At the revPBE+D3 level, Ta4CaO11 (space group P6_322) shows a length of lattice vector a of 6.245 Å and a c of 12.316 Å. In the lab, it shows a = 6.23, c = 12.22 Å (calciotantite). At the PBE+D3 level, berthierite (FeSb2S4) (space group Pnma) shows a spin contribution to the Fe magnetic moment of 0.00 μ_B. At the revTPSS level, matlockite-type strontium fluorochloride shows a computed E_gap of 6.08 eV. At the DFT-LDA level, mullite-type PbAlO4B shows a volume of 11.1 Å^3/atom. When it is measured, the volume is 11.33 Å³/atom (diffraction). At the vdW-DF-cx level, kyawthuite (bismuth antimonate) (space group C2/c) shows a volume of 13.0 Å^3/atom. As measured, BiSbO4 (C2/c) has a volume of 12.86 Å³/atom (293 K, diffraction). According to LAK, ε-tellurium tetraiodide has a computed E_gap of 1.89 eV. According to r2SCAN0, Tb2Ba3P4S16 (space group Pbcn) (remark: 4f levels left out) has a computed minimum direct band gap of 4.39 eV. At the RPBE level, manganese sulfate (space group Cmcm) shows a volume of 13.3 Å^3/atom. Experiment gives it a volume of 12.09 Å³/atom (diffraction). According to rVV10, famatinite-type Cu3SbSe4 has a single-crystal elastic constant C33 of 73.1 GPa, a single-crystal elastic constant C44 of 25.0 GPa and a single-crystal elastic constant C66 of 22.8 GPa. According to r2SCAN-L, tetragonal pentamolybdenum trisilicide has a volume of 14.3 Å^3/atom. In experiments on it, the volume is 14.17 Å³/atom (diffraction). At the RPBE level, SrIn2O4 (space group Pnma) shows a length of lattice vector a of 10.081 Å, a length of lattice vector b of 3.348 Å and a c of 11.766 Å. Experimentally, it has a = 9.809, b = 3.265, c = 11.449 Å (diffraction, on the paper's own axes). According to vdW-DF-cx, CeRu4P12 (space group Im-3) has a volume of 15.3 Å^3/atom.